Simulation summary

| compound | space group | system | functional | result | experiment |
|---|---|---|---|---|---|
| rhombohedral La2CoCrO6 | R-3 | - | HSE06 | calculated electronic band gap 3.07 eV | - |
| orthorhombic CuO2F | C222_1 | -2% equibiaxial strain in (001) | rev-vdW-DF2 | near-Fermi-level density of states (DOS, window half-width ≈ 0.2 eV) 0.188 states/eV per atom; energy difference ΔE with respect to the unstrained lattice 4.010 meV atom⁻¹; direction-averaged in-plane stress σip (positive for tension) -2.575 GPa | - |
| ZrSnTe4 | Cmc21 | - | HSE06+D3 | length of lattice vector a 4.056 Å; length of lattice vector b 16.63 Å; cell length c 11.36 Å; crystal density 6.245 g/cm³; mean NN distance 2.815 Å; shortest Te–neighbor distance in the first coordination shell 2.715 Å | - |
| ZnSnBi2 | I-42d | - | PET-OMAD-S (machine-learned potential) | volume per atom 34.0 A^3/atom | - |
| trigonal Ga3AlTeSe3 | P3m1 | +1% equibiaxial strain in (0001) | r²SCAN+D3(BJ) | volume per atom 26.4 A^3/atom | - |
| Pt3SSe5 | P31m | +1% uniaxial strain along [11-20] | r²SCAN+D3(BJ) | average strain perpendicular to the loading direction -0.541 % | - |
| rhombohedral MgGa2S4 | R3m | - | SevenNet-0 (machine-learned potential) | E_form -0.80 eV/atom | - |
| Nb5Pt3 | P-4m2 | - | PET-MAD-S 1.6 (machine-learned potential) | lowest zone-center optical phonon frequency (negative if imaginary) 51.54 cm^-1 | - |
| orthorhombic CsUCuSe3 | Cmcm | +1.5% equibiaxial strain in (100) | PBEsol | length of lattice vector a 4.017 Å; length of lattice vector b 16.05 Å; cell length c 10.65 Å; crystal density 6.493 g/cm³; mean NN distance 2.688 Å; shortest U–neighbor distance in the first coordination shell 2.812 Å | CsUCuSe3 (Cmcm): a = 4.144 Å (153 K, on the paper's own axes) |
| monoclinic SiO2 | P2_1/c | -0.75% equibiaxial strain in (100) | r2SCAN | volume per atom 15.7 A^3/atom | unstrained SiO2 (P3221): volume = 12.57 Å³/atom (diffraction) |
| orthorhombic LaInCaTe3 | Cmcm | - | HSE06 | volume per atom 40.4 A^3/atom | - |
| tetragonal TaCo4Ge5 | P4/mmm | - | r2SCAN | magnetic moment per atom 0.36 Bohr magnetons per atom | - |
| trigonal Hf4PbSe8Te2 | P3m1 | - | r²SCAN+rVV10 | crystal density 7.429 g/cm³; mean NN distance 2.723 Å; length of lattice vector a 3.830 Å; cell length c 31.82 Å; Pb-site bond length averaged over the 6 nearest neighbours 2.788 Å | - |
| trigonal RbAg2TlSe2 | P-3m1 | ordering with P-3m1 symmetry, 62% of pairs unlike | PBEsol | volume per atom 26.8 A^3/atom | - |
| cubic Cu6SnMoS8 | F-43m | at 2 GPa | PBEsol | calculated direct band gap 0.528 eV | - |
| rhombohedral LiSmSe2 | R-3m | - | r²SCAN+SOC | magnetic moment per atom 1.25 Bohr magnetons per atom | - |